Simulation summary

Li2PbMoSe4 (Pmm2) (P = 2 GPa) was studied in PBEsol, where its lattice constant a equals 3.819 Å, its lattice constant b equals 5.161 Å, its lattice constant c equals 8.418 Å, its density equals 6.335 g/cm³, its mean distance to the nearest neighbour equals 2.587 Å and its mean distance from the Mo site to its 6 nearest neighbours equals 2.566 Å.
Within LDA, Pt3Zn3SnSb (Pmm2) (+1.5% biaxial strain in the (100) plane) is found to have a density of states within about 0.2 eV of the Fermi level of 0.287 states/eV per atom.
Within PET-OMAD-S (machine-learned potential), Na2KS3 (Amm2) (+0.75% uniaxial deformation along [100]) is found to have a volume of 25 Å³/atom.
As measured, KZnF3 (Pm-3m) has a volume of 13.29 Å³/atom (diffraction). perovskite KZnF3 (Pm-3m) was studied in WC, where its volume equals 13 Å³/atom.
Bi2PbSnO6 (P4/mmm) was studied in r²SCAN (remark: doubtful), where its density of states within about 0.2 eV of the Fermi level equals 0.319 states/eV per atom.
ordered In0.75Ga0.25Se (Cmmm) was studied in PBEsol, where its elastic Debye temperature equals 195.8 K.
Within SCAN, LaTiAl2O6 (I-42m) is found to have a net magnetic moment of 0.1 μB/atom.
Within PBEsol, TaZr2C3 (P-6m2) is found to have a density of 7.769 g/cm³, a mean distance to the nearest neighbour of 2.191 Å, a lattice constant a of 3.794 Å, a lattice constant c of 13.70 Å and a mean distance from the Zr site to its 5 nearest neighbours of 2.236 Å.
Within optB88-vdW, AgZn3 (P-6m2) (remark: doubtful) is found to have a density of states within about 0.2 eV of the Fermi level of 0.219 states/eV per atom and a mean Fermi velocity of 12.12 10⁵ m/s.
Within PBE, Sn4Ge3Si3 (Imm2) (+1.5% uniaxial strain along [001]) is found to have a longest distance from Si to its first shell of neighbours of 2.631 Å and a mean transverse strain of -0.424 %.
Tl2BiAsSnS6 (P3) was studied in SCAN (remark: doubtful: it includes the strain energy of another functional's geometry), where its formation energy equals -0.4 eV/atom.
Within LDA, Sn2GeSeTe2 (P-3m1) is found to have a bulk modulus of 57 GPa.
LuYAl2O6 (P4/mmm) was studied in LDA, where its volume equals 10 Å³/atom.
Within PET-OMAD-S+D3(BJ) (machine-learned potential), Ag2AlGaTe4 (I-4) is found to have an elastic constant C44 of 22.76 GPa.
MgZn3O4 (Pmm2) was studied in PBE (remark: doubtful), where its hole mass (harmonic mean over directions) equals 0.598 m_e.
Within PBEsol, MoPb2 (P6_422) (-0.75% uniaxial deformation along [1-100]) is found to have an energy relative to the unstrained cell of 0.470 meV/atom and a uniaxial stress, positive in tension of -0.838 GPa.